First-principles data

Bi2 Ga1 Hg1 Zn1 in P2/m | PBE | density 8.635 g/cm³ | mean distance to the nearest neighbour 2.937 Å | lattice constant a 4.487 Å | lattice constant b 4.307 Å | lattice constant c 7.801 Å | β of the conventional cell 106.0 °
Ir2 Mg1 O4 in Fd-3m, under biaxial strain of +2% in the (001) plane | PET-OMAD-S (machine-learned potential) | energy relative to the unstrained cell 5.736 meV/atom | mean in-plane stress, positive in tension 4.078 GPa
Li2 Nb1 O6 V1 in R-3, with the lattice vectors of Li2TaNbO6 | PBEsol (remark: doubtful: a control may not isolate what it is meant to, or may not be quite as described; without LO-TO splitting) | highest zone-center phonon 818 cm-1
Ba2 I1 Sb1 in P4/mmm | PBE | lattice constant a 5.074 Å | lattice constant c 7.016 Å | density 4.812 g/cm³ | mean distance to the nearest neighbour 3.508 Å | shortest distance from Ba to its first shell of neighbours 3.508 Å | longest distance from Ba to its first shell of neighbours 3.588 Å
hcp Y | PET-OMAD-S (machine-learned potential) | volume 31 Å³/atom [experiment: volume 33.18 Å³/atom (diffraction)]
Hf1 O8 Zr3 in Pm | PBEsol | mean distance from the Zr site to its 5 nearest neighbours 2.037 Å
Au1 Ir1 Ti6 in Pm-3 | LDA | calculated band gap 0.0 eV
Cu | PET-OMat-S (machine-learned potential) | volume 12 Å³/atom [experiment: volume 11.60 Å³/atom (diffraction)]